{"compound": "BaSr2AlO4F", "space_group": "I4/mcm", "system": "Zn dopant on an Al site (Zn_{Al}), 1 out of 4", "method": "HSE06", "calculated largest eigenvalue gap in the neighborhood of the Fermi level [eV]": 5.005, "calculated HOMO-LUMO gap [eV]": 0.708, "net spin magnetisation per cell [μ_B]": 1, "highest spin moment of any atom [μ_B]": 0.199}
{"compound": "Sc2AsO", "space_group": "R-3m", "system": "Ga dopant on an As site (Ga_{As}), 1 out of 7", "method": "r2SCAN", "length of lattice vector a [Å]": 3.477, "lattice constant c [Å]": 17.65, "average nearest-neighbor distance at the 6-coordinate dopant site [Å]": 2.680, "change in cell volume per atom [%]": -0.174}
{"compound": "HfTiSb", "space_group": "P4/nmm", "system": "In dopant on a Sb site (In_{Sb}), 1 out of 8", "method": "TM", "DOS within ~0.4 eV of EF [states/eV per atom]": 0.665}
{"compound": "L12 Fe3Ga", "space_group": "Pm-3m", "expt.": "Fe3Ga (Fm-3m): ordered moment = 2.18 μB (for Fe, 298 K, site D)", "method": "OFR2", "DOS within ~0.4 eV of EF [states/eV per atom]": 0.556, "DOS spin polarization near EF [%]": -21.78, "highest spin moment of any atom [μ_B]": 2.389}
{"compound": "IrNi2Sb6", "space_group": "P-31m", "method": "HSE06", "DOS within ~0.4 eV of EF [states/eV per atom]": 0.236}
{"compound": "Sn5Se5S", "space_group": "C2/m", "system": "(100) surface, 12.2 Å film", "method": "HSE12s", "remark": "doubtful: it includes the strain energy of another functional's geometry", "specific surface energy [J m⁻²]": 0.41}
{"compound": "Pt2Cu", "space_group": "P3m1", "system": "neutral Pt-site vacancy (V_{Pt}) (site 1 of 4), 36-atom simulation cell", "method": "r2SCAN", "average nearest-neighbor outward relaxation at the defect site [Å]": -0.044, "maximum host-atom displacement Δr_max [Å]": 0.064}
{"compound": "Ba2Mg4Sn3Sb", "space_group": "P-4m2", "system": "Bi dopant on a Sb site (Bi_{Sb}), 1 out of 4", "method": "r2SCAN+SOC", "remark": "doubtful", "DOS within ~0.4 eV of EF [states/eV per atom]": 0.210}
{"compound": "MgZr4Rh5", "space_group": "P4/mmm", "method": "HSE06", "remark": "doubtful: it includes the strain energy of another functional's geometry", "E_form [eV per atom]": -0.94}
{"compound": "Si5CGe4", "space_group": "Cm", "system": "In dopant on a Si site (In_{Si}) (site 4 of 5), 1 out of 20", "method": "GFN1-xTB (tight binding)", "DOS within ~0.4 eV of EF [states/eV per atom]": 0.172}
{"compound": "AgSnMnTe3", "space_group": "P21/m", "system": "(010) surface, 8.1 Å film", "method": "HSE06", "remark": "doubtful: it includes the strain energy of another functional's geometry", "specific surface energy [J m⁻²]": 0.23}
{"compound": "HgTe", "space_group": "P3_221", "expt.": "HgTe (F-43m): band gap = 0 eV (a semimetal, at an unstated temperature)", "method": "HISS", "calculated largest eigenvalue gap in the neighborhood of the Fermi level [eV]": 1.709, "calculated HOMO-LUMO gap [eV]": 1.709}
{"compound": "Cu4ZnCdSn2S8", "space_group": "C2", "method": "r2SCAN0", "remark": "doubtful: it includes the strain energy of another functional's geometry", "E_mix (ref. Cu2ZnSnS4 and Cu2CdSnS4, both I-4) [meV atom⁻¹]": 3.985}
{"compound": "ScIn4N5", "system": "(100)-oriented film, ~7 Å thick ({310} of the parent cubic lattice), outermost In replaced by Y", "method": "r2SCAN", "ionization energy [eV]": 3.45}
{"compound": "YScTa2O8", "space_group": "C2", "system": "S dopant on an O site (S_{O}) (site 4 of 4), 1 out of 16", "method": "PBEsol", "substitutional energy [eV]": 4.28}
{"compound": "RbTiSe2", "system": "(001)-oriented film, ~8 Å thick, indexed on the ordered crystal's axes, outermost Se replaced by Te", "method": "HSE06", "calculated VBM–CBM gap [eV]": 1.27}